Ti₄AlCN₂ (space group P6₃/mmc, No. 194) by PBEsol -> density of states within about 0.4 eV of the Fermi level 0.412 states/eV per atom, shear modulus (Hill average) 149.2 GPa, Young's modulus (Hill average) 359.5 GPa, elastic constant C11 406.9 GPa, elastic constant C12 87.49 GPa, elastic constant C13 118.7 GPa
Ba₂Au₆Tl₅In intermetallic (space group Pm, No. 6) by PBEsol -> computed band gap 0.00 eV
HgZn4S2Te3 (space group R3m), neutral Te-on-Hg antisite, 40-atom cell by r2SCAN -> mean outward shift of the defect site's first shell of neighbours 0.113 Å, largest shift of a host atom 0.696 Å
zirconium tungsten silicide (ZrWSi) (space group Pnma, No. 62), (100) surface plane, 10.4 Å film by r2SCAN+rVV10 -> density of states within about 0.2 eV of the Fermi level 0.615 states/eV per atom
V3Cr (space group C2/m) by PBEsol -> lattice constant a 5.051 Å, lattice constant b 8.276 Å, lattice constant c 2.909 Å, density 6.841 g/cm³, mean distance to the nearest neighbour 2.483 Å, mean distance from V to its 14 nearest neighbours 2.697 Å
La₃Pt₂ intermetallic (space group R-3, No. 148), neutral antisite Pt on the La sublattice (Pt_{La}) (14-fold site), 30-atom cell, La-rich by PBEsol -> defect formation energy 1.40 eV
SrPSe3 (space group P21/c) by HSE12 -> computed smallest direct gap 3.419 eV
L12 PdCu3 (space group Pm-3m), Cr substituting for Cu, 1 in 24 by BEEF-vdW (remark: doubtful: it includes the strain energy of another functional's geometry) -> substitution energy 0.57 eV
yttrium nickel germanide (YNi₂Ge) (space group P6₃/mmc, No. 194), (10-10) surface plane, 10.5 Å film by SOGGA -> density of states within about 0.2 eV of the Fermi level 0.711 states/eV per atom
Mo₁₀B₅C (space group F222, No. 22), far pair by PET-OMat-S (machine-learned potential) (remark: doubtful: the cell, or its vacuum, may be too small for this result) -> interaction energy of the pair (negative for attraction) -0.037 eV
YScAuAg intermetallic (space group F-43m, No. 216) by r2SCAN -> density of states within about 0.4 eV of the Fermi level 0.745 states/eV per atom
Au₉CuIn₂ intermetallic (space group P4/mmm, No. 123), Ni substituting for Au (Ni_{Au}) (site 3 of 4), 1 in 18 by r2SCAN -> lattice constant a 4.102 Å, lattice constant c 12.36 Å, mean distance from the doped site to its 12 nearest neighbours 2.883 Å, change in volume per atom -1.751 %
GaAl₆BN₈ (space group F-43m, No. 216), neutral Li interstitial (Liᵢ), 32-atom cell by HSE06 (remark: doubtful) -> computed widest gap near the Fermi level 2.621 eV, net spin moment of the cell 0.500 μB, largest spin moment on one atom 0.138 μB
Co₂Pt₂Ni₃ intermetallic (space group R-3m, No. 166) by PBEsol -> volume 12.1 Å³/atom
HfTa2MoC3 (space group R3m) by SevenNet-l3i5 (machine-learned potential) (remark: without LO-TO splitting) -> top optical phonon 657 cm-1
HfSnS₂Te₂ (space group P3m1, No. 156), neutral antisite Te on the S sublattice (Te_{S}) (next to 3 Hf), 24-atom cell, from the pure elements by optB88-vdW -> defect formation energy 1.34 eV
indium aluminum antimonide (In₆AlSb₇) (space group Imm2, No. 44), neutral Al self-interstitial (Alᵢ), 28-atom cell by r2SCAN -> largest shift of a host atom 0.134 Å
RuRh2Pt6 (space group C2/m), neutral Ru-on-Rh antisite, 36-atom cell, from the pure elements by PET-OMAD-S (machine-learned potential) -> defect formation energy 0.13 eV
(001) AgGaOS surface (space group P2₁/c, No. 14), 8.7 Å film by r2SCAN -> electron affinity 4.27 eV
ilmenite-type ZnSnO3 (space group R-3), (0001) surface, 18.7 Å film by HSE06@PBE -> computed band gap 3.53 eV; vs measured: bulk ZnSnO3 (R-3): optical gap 3.7 eV (at an unstated temperature, by optical absorption)
barium scandium tantalum oxide (Ba₂ScTaO₆) (space group Amm2, No. 38) by HSE12s -> computed widest gap near the Fermi level 3.148 eV, computed gap between filled and empty levels 3.148 eV; vs measured: Ba2ScTaO6 (Fm-3m): band gap 4.66 eV (powder, diffuse reflectance)
TiV₅W₂ intermetallic (space group I4/mmm, No. 139), Zr substituting for Ti (Zr_{Ti}), 1 in 4 by r2SCAN+SOC -> density of states within about 0.4 eV of the Fermi level 1.345 states/eV per atom
fluorite-type CoSi₂, As substituting for Co (As_{Co}), 1 in 8 by r2SCAN+rVV10 -> substitution energy 2.68 eV
(101) RaAgPoF surface (space group P4/nmm, No. 129), 8.4 Å film by SCAN+rVV10 (remark: doubtful: it includes the strain energy of another functional's geometry) -> surface energy 0.52 J/m2
TiAu intermetallic, (100) film, about 14 Å thick, with Ag for the outermost Au by vdW-DF -> work function 3.97 eV
aluminum tin oxide (Al₂Sn₄O₁₁) (space group P-1, No. 2) by HSE06+D3(BJ) -> computed band gap 3.38 eV
MnIr2Ni6 (space group P-1) by PBEsol (remark: not the ground state) -> volume 11.4 Å³/atom
InSbSe3, Hg substituting for In in a sheet, 1 in 4 by LDA (remark: doubtful: it includes the strain energy of another functional's geometry) -> substitution energy 1.16 eV
(001) CdGa₂GeO₆ surface (space group C2/c, No. 15), 5.2 Å film by vdW-DF2 -> computed band gap 1.51 eV
Pt4NiCu5, (100) film, about 13 Å thick (on the ordered crystal's own axes) by HSE06 -> density of states within about 0.2 eV of the Fermi level 0.282 states/eV per atom, spin polarisation near the Fermi level -14.73 %, largest spin moment on one atom 1.410 μB
lanthanum scandium nickel sulfide (LaScNiS₃) (space group P2₁/m, No. 11), P substituting for S (P_{S}) (4-fold site), 1 in 12 by LDA (remark: doubtful) -> net spin moment of the cell 0.472 μB, largest spin moment on one atom 0.107 μB
Ca7CuPt2O12 (space group C2), N substituting for O (site 3 of 6), 1 in 24 by r2SCAN+D3(BJ) -> computed widest gap near the Fermi level 1.318 eV, computed gap between filled and empty levels 0.685 eV